First-principles data

When Mg4Ni3O8 [I4/mmm] is calculated with r2SCAN meta-GGA, the V/N is 9.5 Å3/atom.
When BaPt2O4 [P-1, #2] is calculated with r2SCAN meta-GGA, the V/N is 14.4 Å3/atom.
We ran r2SCAN meta-GGA on YRu3Si2 [P6/mmm, #191] and found that its V/N is 16.0 Å3/atom.
We ran r2SCAN meta-GGA on K2SnO3 [Cmcm] and found that its V/N is 17.6 Å3/atom. In the lab, K2SnO3 (Pnma) shows a volume of 17.66 Å³/atom (diffraction).
We ran r²SCAN+U on K3NiPd2F9 [P-3m1] and found that its V/N is 14.6 Å3/atom.
We ran r2SCAN meta-GGA on CaAl2SiO6 [P2_1/c, #14] and found that its V/N is 10.5 Å3/atom.
We ran r2SCAN meta-GGA on thortveitite-type Mn2P2O7 [C2/m] and found that its V/N is 11.5 Å3/atom. Measurements on it find a volume of 11.45 Å³/atom (diffraction).
When K4La7Cl25 [Pm] is calculated with r2SCAN meta-GGA, the V/N is 27.7 Å3/atom.
We ran r²SCAN+U on Cs4NiO2Br3 [P-1, #2] and found that its V/N is 37.3 Å3/atom.
We ran r2SCAN meta-GGA on SrYRu3Si3 [P4/nmm, #129] and found that its V/N is 18.8 Å3/atom.
We ran r²SCAN+D4 on NH4PBr4 [P2_1, #4] and found that its V/N is 21.1 Å3/atom.
When NaLiTa2O6 [R3, #146] is calculated with r2SCAN meta-GGA, the V/N is 11.3 Å3/atom.